Calculated properties

orthorhombic KNiSnO4 (Pnma, #62) | PBE+U | largest local spin magnetic moment μ_spin: 2.050 Bohr magnetons
monoclinic Rb2Cu2Cl3Br3 (Cm, #8), using the Cs2Cu2Cl3Br3 cell parameters | DFT (PBEsol) | largest local spin magnetic moment μ_spin: 0.418 Bohr magnetons
O3-type NaCrO2 | DFT-LDA (remark: not the ground state) | largest local spin magnetic moment μ_spin: 3.030 Bohr magnetons
orthorhombic CdVO3 (Cmcm, #63), unrelaxed symmetry: Cmcm | DFT (PBEsol) | largest local spin magnetic moment μ_spin: 0.965 Bohr magnetons
cubic K3CrF6 (Fm-3m, #225) | r2SCAN meta-GGA | largest local spin magnetic moment μ_spin: 2.870 Bohr magnetons
SrMn2Si2O8 (P1) | PBE+U | largest local spin magnetic moment μ_spin: 3.870 Bohr magnetons
Li3Cr4O8 (R-3m) | PBE+U | largest local spin magnetic moment μ_spin: 2.950 Bohr magnetons
monoclinic Hf18Co5Sn3Si (Pm, #6) | DFT (PBE) | largest local spin magnetic moment μ_spin: 0.000 Bohr magnetons
rhombohedral AgCrS2 (R3m, #160), FM ordering | DFT (PBEsol) | largest local spin magnetic moment μ_spin: 2.831 Bohr magnetons [observed: AgCrS2 (R3m): ordered moment = 2.66 μB (for Cr, 1.5 K, neutron powder diffraction)]
orthorhombic Sn11VO24 (Pmm2, #25) | DFT (PBE) | largest local spin magnetic moment μ_spin: 0.141 Bohr magnetons
monoclinic Na5NiF8 (C2/m, #12) | PBE+U | largest local spin magnetic moment μ_spin: 2.330 Bohr magnetons
cubic EuTe (Fm-3m, #225) | WC | largest local spin magnetic moment μ_spin: 7.031 Bohr magnetons [observed: ordered moment = 6.94 μB (NaCl type, for Eu, extrapolated to 0 K)]